Computed values

crystal & symmetry & system & theory & remark & result & lab value \\
\hline
LaCuNCl & R3m & at a pressure of 3 GPa & PBE & - & change in volume -4.425 % & - \\
HfTi2Nb2N5 & R3m & -3% [11-20] uniaxial strain, lateral dimensions fixed & SevenNet-0 (machine-learned potential) & - & energy relative to the unstrained cell 12.14 meV/atom; uniaxial stress, positive in tension -12.50 GPa & - \\
Sn5Si6 & C2/c & at a pressure of 4 GPa & PBE & - & density of states within about 0.4 eV of the Fermi level 0.455 states/eV per atom & - \\
CuAl3 & I4/mmm & - & SCAN & - & density of states within about 0.2 eV of the Fermi level 0.332 states/eV per atom; mean Fermi velocity 13.01 10⁵ m/s & - \\
MoRu & P-6m2 & -0.8% equibiaxial strain in (0001) & PBEsol & - & volume 14 Å³/atom & - \\
CoAuAs2S2 & P21 & +3% biaxial strain in the (010) plane & PET-OMat-S (machine-learned potential) & - & volume 18 Å³/atom & - \\
InGa2As3 & Imm2 & -0.5% equibiaxial strain in (010) & PBEsol & - & volume 24 Å³/atom & - \\
AlSb & F-43m & +1.5% biaxial strain in the (111) plane & PBEsol & - & computed band gap 0.9 eV & unstrained AlSb (sphalerite, F-43m): band gap 1.58 eV (300 K, indirect) \\
Pt3Fe & Pm-3m & on the lattice of Pt3Sn & r2SCAN & - & density of states within about 0.2 eV of the Fermi level 0.767 states/eV per atom; mean Fermi velocity 3.823 10⁵ m/s; spin polarisation near the Fermi level -26.86 %; largest spin moment on one atom 3.607 μB & unstrained Pt3Fe (Cu3Au type, Pm-3m): ordered moment 3.3 μB (for Fe, atomically ordered, neutron diffraction) \\
HfZrCu & I4mm & - & MACE-MPA-0 (machine-learned potential) & - & volume 19 Å³/atom & - \\
Ga2S2Te & I41md & at a pressure of 4 GPa & PBEsol & - & lattice constant a 6.815 Å; lattice constant c 9.759 Å; density 4.853 g/cm³; mean distance to the nearest neighbour 2.332 Å; shortest distance from S to its first shell of neighbours 2.278 Å; longest distance from S to its first shell of neighbours 2.327 Å & - \\
ordered AlP0.25As0.75 & Pmm2 & - & PBEsol & doubtful & mean electronic relative permittivity 9.265; long-wavelength refractive index (mean over directions) 3.044 & - \\
Pt2CuIn & P4/mmm & uniaxial [100] strain of -2% & PBE & - & volume 16 Å³/atom & - \\
ScGaAl2Sb4 & P4/mmm & - & rSCAN & - & density of states within about 0.2 eV of the Fermi level 0.459 states/eV per atom & - \\
ordered Sn0.5Si0.5O2 & C2 & - & PBEsol & - & lattice constant a 5.243 Å; lattice constant b 9.297 Å; lattice constant c 8.909 Å; density 3.224 g/cm³; mean distance to the nearest neighbour 1.705 Å; β of the conventional cell 90.78 ° & - \\
YGaAl2N4 & Pm & using the InGaAl2N4 cell parameters & LDA & - & computed smallest direct gap 3.052 eV & - \\
In5ScN6 & P31m & - & GFN1-xTB (tight binding) & without LO-TO splitting & highest zone-center phonon 543 cm-1 & - \\
SrFBr & P4/nmm & on the lattice of SrFCl & PBEsol & - & lowest optical phonon at the zone centre (negative if imaginary) 101.8 cm⁻¹; mean electronic relative permittivity 3.490; long-wavelength refractive index (mean over directions) 1.868; birefringence (extraordinary less ordinary index) -0.044 & unstrained SrFBr (P4/nmm): refractive index 1.711 (powder, at 589 nm, along c, grain immersion in white light) \\
BiSbSe2Te & P2/m & - & rev-vdW-DF2 & - & formation energy -0.3 eV/atom & - \\
Sn2F3I & Cmcm & - & PBEsol & - & electron effective mass 0.38 m_e & - \\
Sc8InGaAl2N12 & P-1 & -1.5% biaxial strain in the (001) plane & PBE & - & computed smallest direct gap 0.841 eV & - \\
ordered Sn0.5Ge0.5S1.5Se0.5 & P1 & +3% equibiaxial strain in (001) & r2SCAN & - & lattice constant a 6.011 Å; lattice constant b 6.123 Å; lattice constant c 6.231 Å; density 3.593 g/cm³; mean distance to the nearest neighbour 2.280 Å; shortest distance from Se to its first shell of neighbours 2.357 Å & - \\
ordered InP0.5As0.5 & R3m & - & PBEsol & - & volume 27 Å³/atom & - \\
Ti4GeSi7 & C2 & +3% uniaxial strain along [001] & PET-OMAD-S (machine-learned potential) & - & volume 14 Å³/atom & - \\